* zincblende magnesium telluride: r2SCAN+rVV10 heat of formation -1.03 eV per atom [experimental value: MgTe (P63mc): formation enthalpy = -208 kJ/mol (powder, tabulated experimental enthalpy)]